| Compound | Symmetry | System | Theory | Result | measured |
|---|---|---|---|---|---|
| vanadium(II) chloride | Pnnm, No. 58 | - | r2SCAN+rVV10 | density 3.29 g/cm³; energy above competing phases 23 meV/atom; cohesive energy 4.27 eV/atom | VCl2 (P-3m1): density = 3.09 g/cm³ (293 K), cohesive energy = 3.98 eV per atom (heats of formation) |
| Na2AgSbS4 | I-42m | - | DFT-r2SCAN | density 3.13 g/cm³; energy above competing phases 54 meV/atom | - |
| Rb2AgAs | Cmcm, No. 63 | - | DD-RSH-CAM with spin-orbit coupling | computed excess of the least direct gap over the band gap by DD-RSH-CAM 0.00 eV | - |
| La4Ge3 | I-43d, No. 220 | - | DFT-r2SCAN | density 6.20 g/cm³; energy above competing phases -51 meV/atom; cohesive energy 4.88 eV/atom; states at Fermi level 0.03 per eV per atom | - |
| CrV2O3 | P4/mmm, No. 123 | - | DFT-PBE | largest atomic moment 1.42 μB; magnetisation 0.00 T; size of the spin polarisation at Fermi level 0.0 %; lead of parallel spins over the best other order -72 meV per magnetic atom | - |
| CdI2-type cobalt dioxide | - | - | r2SCAN+U | density 4.80 g/cm³; energy above competing phases 188 meV/atom | - |
| La2CuTiO6 | P21/c | - | DFT-r2SCAN | net moment 0.00 μB/atom | - |
| K2PbS3 | Cmc2_1, No. 36 | - | r2SCAN+rVV10 | volume 30.0 Å³/atom | - |
| Ta4Zn11 | I4/mmm, No. 139 | spin-paired calculation | DFT-r2SCAN | energy of formation 0.05 eV/atom | - |
| Ag2BiTeI3 | Cm, No. 8 | - | r2SCAN+D4 | volume 36.9 Å³/atom | - |
| KTO | Ima2, No. 46 | - | DFT-r2SCAN | energy above competing phases 80 meV/atom | - |
| CeMnNi4 | F-43m, No. 216 | - | DFT-r2SCAN | largest atomic moment 4.12 μB; magnetisation 0.71 T; size of the spin polarisation at Fermi level 49 %; lead of parallel spins over the best other order 100 meV per magnetic atom | saturation moment per atom = 0.8233 μB (cubic MgCu4Sn-type, 2 K, magnetization) |
| Lu3Zn2P3S2 | R-3m | - | r2SCAN+rVV10 | volume 20.4 Å³/atom | - |
| HfCo6Be6 | C2/m, No. 12 | - | DFT-r2SCAN | net moment 0.64 μB/atom | - |
| PbMnF4 | Cmc2_1, No. 36 | - | DFT-PBE | energy of formation -2.33 eV/atom | - |
| molybdenum ferrite | Imma, No. 74 | - | r2SCAN+U | volume 11.7 Å³/atom | - |